Simulation summary

* GaAlAsSb (Pmm2): PBEsol d_max from Sb to its first coordination shell 2.631 Å
* GaAl2NP2 (P3m1): r2SCAN0 calculated smallest valence-to-conduction band gap at the same k-point 1.095 eV
* NaScBi2P2 (Pm): PBE D_calc 5.901 g cm⁻³, average nearest-neighbor distance 2.886 Å, length of lattice vector a 3.887 Å, lattice constant b 3.688 Å, c-axis length 10.91 Å, cell angle beta (conventional cell) 99.63 degrees
* niobium oxide (Nb2O5) (Pbam), uniaxially strained by +1% along [010]: WC calculated smallest valence-to-conduction band gap at the same k-point 2.533 eV; vs lab value: unstrained Nb2O5 (orthorhombic, Pbam): band gap = 3.5 eV
* MoFeCo2P2 (P-62m), +3% uniaxial strain along [0001]: r2SCAN DOS near EF (about ±0.4 eV) 0.575 states/eV per atom, spin polarization near EF -30.34 %, max. atomic spin moment ms 2.613 μ_B
* PtPdSe2S2 (P21), -1.5% uniaxial strain along [100]: LDA (remark: doubtful: it relaxed to a cell whose proportions differ from the given one's by over 8%) volume per atom 19.0 Å³/atom
* cubic SnCsCl3: PBEsol volume per atom 33.7 Å³/atom; vs lab value: volume = 33.35 Å³/atom (diffraction)
* BiTlSeTe (R3m), under biaxial strain of -3% in the (0001) plane, other dimensions fixed: PET-MAD-S 1.6 (machine-learned potential) E(ε) − E(0) 14.49 meV atom⁻¹, average in-plane stress (tensile positive) -2.471 GPa
* gallium aluminum antimonide (GaAl2Sb3) (P3m1), under biaxial strain of +2.4% in the (10-10) plane, other dimensions fixed: HSE03 calculated smallest valence-to-conduction band gap at the same k-point 0.803 eV
* titanium niobium vanadium silicide (Ti2NbVSi8) (C222), [010], [100] shear strain component = +2.25%: PET-MAD-S 1.6 (machine-learned potential) E(ε) − E(0) 2.272 meV atom⁻¹, τ 2.447 GPa
* γ-HAlO2 (Cmc2_1), biaxially strained by +1.6% in the (010) plane: SevenNet-0+D3(BJ) (machine-learned potential) E(ε) − E(0) 4.263 meV atom⁻¹, average in-plane stress (tensile positive) 5.317 GPa
* BVS4 (Cmmm), at 15 gigapascals: PBE DOS near EF (about ±0.2 eV) 0.460 states/eV per atom, max. atomic spin moment ms 0.000 μ_B
* TlSe-type InTlTe2: LDA length of lattice vector a 8.279 Å, c-axis length 7.037 Å, D_calc 7.910 g cm⁻³, average nearest-neighbor distance 2.978 Å, distance from tellurium to the closest atom in its first coordination shell 2.805 Å, d_max from Te to its first coordination shell 2.805 Å; vs lab value: a = 8.494 Å
* AlBN2 (P-6m2): GW (G0W0 from LDA) calculated smallest valence-to-conduction band gap at the same k-point 3.919 eV
* lithium copper bromide (LiCuBr2) (P-4m2), biaxially strained by +1.5% in the (001) plane: PBE+D3(BJ) E(ε) − E(0) 0.699 meV atom⁻¹, average in-plane stress (tensile positive) 0.343 GPa
* pyrophanite (MnTiO3) (R-3), -4.5% biaxial strain in the (0001) plane: PBEsol length of lattice vector a 4.850 Å, c-axis length 14.69 Å, D_calc 5.023 g cm⁻³, average nearest-neighbor distance 1.894 Å, distance from titanium to the closest atom in its first coordination shell 1.864 Å, d_max from Ti to its first coordination shell 2.060 Å; vs lab value: unstrained MnTiO3 (ilmenite, R-3): density = 4.5 g/cm³; unstrained MnTiO3 (R-3): a = 5.139, c = 14.283 Å (diffraction)
* magnesium zinc oxide (Mg2Zn3O5) (R3m): PBE me* 0.23 mₑ
* GeSiO4 (I-4), biaxially strained by +2.25% in the (001) plane: rigid-ion Morse (force field) (remark: doubtful) E(ε) − E(0) 6.138 meV atom⁻¹, average in-plane stress (tensile positive) 2.287 GPa
* TaTiSiGe (Pmmm): PBEsol DOS near EF (about ±0.2 eV) 0.481 states/eV per atom
* GaIn6P5As2 (I4mm): PET-OMat-S (machine-learned potential) volume per atom 22.0 Å³/atom
* calcium titanium tin oxide (CaTi2SnO6) (P4/mmm): PBEsol min. optical phonon freq. at Γ (imag. as negative) -169.5 cm-1
* B3 AlP, biaxially strained by +2.4% in the (110) plane: LDA min. optical phonon freq. at Γ (imag. as negative) 414.6 cm-1
* NbOS (Cmmm), at 8 gigapascals: PBE DOS near EF (about ±0.2 eV) 0.502 states/eV per atom
* Ga4Hg11P4Cl16 (C2/m), uniaxially strained by -1% along [001]: r2SCAN+D4 (remark: doubtful) hole conductivity effective mass (directional harmonic mean) 7.688 mₑ